DFT-LDA gives Cd2SbBr (space group P3m1) (on the lattice of Cd2AsBr) (remark: doubtful) a Fermi-surface average of vF of 5.181 10⁵ m/s.
r2SCAN meta-GGA gives In4Al2N4AsP (space group Cm) (uniaxial strain ε = +1% along [010]) an energy difference ΔE with respect to the unstrained lattice of 0.711 meV per atom and an axial stress under uniaxial loading (tensile positive) of 1.418 GPa.
PBE0 predicts that Al2NP (space group P3m1) has a calculated min. direct gap of 1.274 eV.
PET-OMat-S (machine-learned potential) gives Sn5C3Ge2 (space group Imm2) a K0 of 75 GPa.
DFT (PBEsol) gives Cu2TaCo3 (space group Cm) a total magnetic moment per atom of 0.38 μB/atom.
PBEsol+D3 gives zinc-blende copper(I) iodide (-2.25% (111) biaxial strain, out-of-plane dimension fixed) an electron band mass of 0.17 m0. In the lab, unstrained CuI (γ, zincblende, F-43m) shows an electron mass of 0.3 m_e.
DFT (PBE) predicts that Ga7Te10 (space group R32) has a ΔEf of -0.33 eV per atom. When it is measured, the formation enthalpy is -958 kJ/mol (relying on a tabulated enthalpy of Ga₂Te₃, at 298 K, by the electromotive force method).
DFT (PBEsol) gives GaAlSb2 (space group P3m1) (remark: doubtful: the gap is so narrow that the bands may be crossed or inverted) a calculated band-gap energy of 0.03 eV.
PET-OMat-S (machine-learned potential) gives TbYNi4 (space group F-43m) ((001) in-plane biaxial strain of -2%) an energy difference ΔE with respect to the unstrained lattice of 6.026 meV per atom and a mean biaxial stress (tension positive) of -3.305 GPa.
DFT (PBEsol) predicts that a sheet of Pb2SSe (+1% biaxial strain in its plane) has an energy difference ΔE with respect to the unstrained lattice of 1.764 meV per atom and a mean in-plane 2D stress (positive = tensile) of 0.671 N/m.
DFT (PBEsol) gives ThRu2Si2 (space group I4/mmm) a volume per atom of 16.9 Å³/atom.
WC predicts that β-quartz silica (uniaxial strain ε = -0.5% along [0001]) has a volume per atom of 13.7 Å³/atom. Experimentally, unstrained SiO2 (P6222) has a volume of 13.23 Å³/atom (diffraction).